Calculated properties

As measured, unstrained Rb2SnCl6 (Fm-3m) has an optical gap of 4.42 eV (powder, diffuse reflectance). With RS-DDH, we obtain for vacancy-ordered double perovskite Rb₂SnCl₆ (uniaxial ε_[001] = +2%, ε⊥ = 0) a calculated lowest direct bandgap of 5.508 eV.
Calculations on CaO3 [Aea2] (+1% biaxial strain in the (001) plane) with AK13 yield a calculated lowest direct bandgap of 3.703 eV.
As measured, CuGaSeTe (I-42d) has a band gap of 1.5 eV (film, optical transmittance and reflectance). With r²SCAN+rVV10+SOC, we obtain for CuGaSeTe [I2₁2₁2₁, orthorhombic] ((100) biaxial strain, ε = +0.8%) a calculated lowest direct bandgap of 0.389 eV.
Calculations on KSnS3 [P-1] (-1.5% biaxial strain in the (001) plane) with HSE06 yield a calculated lowest direct bandgap of 2.669 eV.
Calculations on CsSnFBr₂ [P2₁/m, monoclinic] with PBEsol yield a calculated lowest direct bandgap of 2.695 eV.
In the lab, unstrained HfSe2 (1T, P-3m1) shows a smallest direct gap of 2.02 eV (reflectivity). Calculations on HfSe₂ [R3̄m, rhombohedral] ((0001) biaxial strain, ε = -3%) with HSE06+D3 yield a calculated lowest direct bandgap of 2.081 eV, an elastic strain energy of 22.02 meV/atom and an avg. in-plane stress (+ = tension) of -4.693 GPa.
Experiment gives CdSnO3 (Pnma) a band gap of 3.0 eV (powder). With HSE06, we obtain for CdSnO₃ [C2/m, monoclinic] a calculated lowest direct bandgap of 2.382 eV.
Calculations on Ge₃Sn₂SeTe₄ [I4mm, tetragonal] with PBE0-1/3+SOC (remark: doubtful) yield a calculated lowest direct bandgap of 0.984 eV.
Calculations on CdZn₆S₇ [R3m, rhombohedral] with DD-RSH-CAM yield a calculated lowest direct bandgap of 3.322 eV.
Calculations on Sr₂As₂O₂S₃ [C2/m, monoclinic] with PBEsol+D3(BJ) yield a calculated lowest direct bandgap of 1.341 eV.
In experiments on unstrained CuAlS2 (chalcopyrite, I-42d), the band gap is 3.6 eV. With r2SCAN, we obtain for chalcopyrite CuAlS₂ (+2% [001] uniaxial strain) a calculated lowest direct bandgap of 2.274 eV.
With HSE06, we obtain for Ge (at 2 GPa) a calculated lowest direct bandgap of 1.049 eV.
With LAK, we obtain for RbGaGeBr₆ [P312, trigonal] (fixed RbScGeBr₆ cell) a calculated lowest direct bandgap of 2.776 eV.
With r²SCAN+D4, we obtain for Sr₂OTe [P4/nmm, tetragonal] a calculated lowest direct bandgap of 2.376 eV.
With HSE06, we obtain for CaAgN [P4₂/mmc, tetragonal] a calculated lowest direct bandgap of 1.223 eV.
Calculations on SnPb₃F₄Br₄ [Cm, monoclinic] (-0.8% [010] uniaxial strain) with rVV10 yield a calculated lowest direct bandgap of 2.408 eV.
With r2SCAN, we obtain for Cs₂CaI₄ [I4/mmm, tetragonal] (+1.6% biaxial strain in (001), no Poisson relaxation) a calculated lowest direct bandgap of 4.362 eV.
With DD-PBE0, we obtain for Na2CaGeCl6 [R3] a calculated lowest direct bandgap of 6.290 eV.
Calculations on B3 BeS with PBE0 yield a calculated lowest direct bandgap of 7.585 eV.
With HSE06, we obtain for BaSr2In3Sn3H3 [R3] a calculated lowest direct bandgap of 1.026 eV.
With HSE06, we obtain for Cd₄Zn₂STe₅ [P3m1, trigonal] a calculated lowest direct bandgap of 1.032 eV and a direction-averaged hole mass mh (harmonic mean) of 0.279 m0.
Calculations on Ga₂AlSbTe₃ [Cm, monoclinic] with PBEsol0 yield a calculated lowest direct bandgap of 1.400 eV.
Calculations on BaPbTe₂ [R3̄m, rhombohedral] (fixed BaCaTe₂ cell) with rMS-RPBEl yield a calculated lowest direct bandgap of 1.825 eV.
Calculations on BSH [P21/m] with DD-PBE0 yield a calculated lowest direct bandgap of 5.356 eV.
Calculations on IrSnTe [P21/c] (-3% biaxial strain in the (001) plane) with HISS+SOC yield a calculated lowest direct bandgap of 1.223 eV, an elastic strain energy of 38.82 meV/atom and an avg. in-plane stress (+ = tension) of -9.789 GPa.
Calculations on Cs₂RuO₂Cl₄ [I4/mmm, tetragonal] with HSE06 yield a calculated lowest direct bandgap of 3.058 eV.
As measured, SiO2 (P42/mnm) has an optical gap of 8.75 eV (single crystal, 290 K, optical absorption threshold). With HISS, we obtain for SiO₂ [Ibam, orthorhombic] a calculated lowest direct bandgap of 8.911 eV.
Calculations on Mg₃Hf₂TiIr₃Ga₃ [Imm2, orthorhombic] ((001) biaxial strain, ε = +2.4%) with MS2 yield a calculated lowest direct bandgap of 1.105 eV.
With r2SCAN, we obtain for CaCdSe₂ [R3̄m, rhombohedral] (fixed CaMgSe₂ cell) a calculated lowest direct bandgap of 2.735 eV.
With HSE06, we obtain for PbBiF₅ [C2/c, monoclinic] a calculated lowest direct bandgap of 4.705 eV.
With HSE06, we obtain for ZnHg₄Te₅ [R3m, rhombohedral] a calculated lowest direct bandgap of 0.193 eV.
With WC, we obtain for LiBeSb [P63mc] a calculated lowest direct bandgap of 1.256 eV.